Simulation summary

| compound | symmetry | case | theory | remark | result | observed |
|---|---|---|---|---|---|---|
| Aurivillius-phase Bi2W2O9 | Pbcn, no. 60 | W-on-Bi antisite defect | r2SCAN with HSE06 band edges | further charges may be stable | (3+/2+) thermodynamic transition level above the valence band edge 2.66 eV; (3+/2+) thermodynamic transition level below the conduction band edge 0.90 eV | - |
| PdTe (palladium monotelluride) | R3m, no. 160 | - | DFT (r2SCAN) | - | computed energy band gap 0.00 eV | PdTe (P63/mmc): band gap 0 eV (a metal, no gap) |
| (011)-oriented SrZn2AlGe surface | Imm2, no. 44 | outermost layer Zn, subsurface Zn and Ge and, on the other side, outermost layer Sr, subsurface Al | DFT (r2SCAN) | - | averaged surface energy E_surf 0.97 J/m²; isotropic part of the mean tensile surface stress 0.6 N/m | - |
| ordered BaSe0.5S0.5 | R-3m, no. 166 | substitutional La impurity at the Ba site | r2SCAN+rVV10 with HSE06 band edges | further charges may be stable | (+/0) thermodynamic transition level above the valence band edge 2.87 eV; (+/0) thermodynamic transition level below the conduction band edge 0.04 eV | - |